Computed values

1. potassium strontium gold antimonide (KSrAu2Sb2) (space group P-3m1, trigonal), pair: K Sr: PET-MAD, in a cluster expansion on structures that the potential relaxed and DFT didn't disordering temperature from a cluster expansion fitted to a machine-learning potential 829 K, temperature for complete loss of chemical long-range order from an MLIP cluster expansion (CE) 846 K, anti-site defect concentration at T = 1000 K (MLIP-trained CE) 50 %, ordering energy ΔE_ord (CE trained on ML potential energies) 16 meV per atom
2. copper zirconium telluride (Cu2Zr2Te5) (space group C2/m, monoclinic), NSP calculation: r2SCAN ΔE_f -0.7 eV atom⁻¹
3. magnesium manganese antimonide (MgMn2Sb2) (space group P-3m1, trigonal): r2SCAN, averaged at 300 K mean hole effective mass m_h* 0.80 m₀
4. TlIO3 (space group R3m): r2SCAN+rVV10 average volume per atom 18 Å3/atom
5. perovskite-type BLuRh3: r2SCAN+rVV10 average volume per atom 14 Å3/atom; vs lab value: volume 13.99 Å³/atom (diffraction)
6. germanium dioxide (space group Pna21, orthorhombic): r2SCAN+rVV10 net magnetization 0.0 μB/atom
7. VOBr2 (space group Immm): r2SCAN+rVV10 ρ_calc 4.54 g/cm3, formation energy ΔE_cp relative to the most competing phases 29 meV per atom, cohesive energy 4.30 eV atom⁻¹
8. cesium copper palladium iodide (Cs2CuPdI5) (space group Pmm2, orthorhombic): r2SCAN+rVV10 electron DOS mass 0.32 m₀, lightest principal electron mass 0.27 m₀, m*_e along the heaviest axis 0.43 m₀, energy separation to the next conduction band at the CBM 3.28 eV, hole density-of-states effective mass 2.43 m₀, hole effective mass in the lightest direction 1.01 m₀
9. strontium lutetium molybdenum hydride (SrLuMoH7) (space group P3m1, trigonal): r2SCAN ρ_calc 5.72 g/cm3, formation energy ΔE_cp relative to the most competing phases 98 meV per atom, cohesive energy 3.18 eV atom⁻¹
10. zircon-type lutetium phosphate, gap: HSE06, wavelength: 589, thickness: 500: r2SCAN with independent particles and HSE06's gap high-frequency dielectric constant ε_∞ in the independent-particle approximation 3.10
11. potassium tetrafluoropalladate(II) (space group C2/m, monoclinic): r2SCAN net magnetization 0.0 μB/atom
12. MgO5Te2 (space group Pbcn, orthorhombic): r2SCAN with independent particles and HSE06's gap, at 589 nm birefringence Δn at 589 nm for a photon energy below the direct gap 0.092, refractive index at 589 nm (for photon energies below the direct gap) 2.12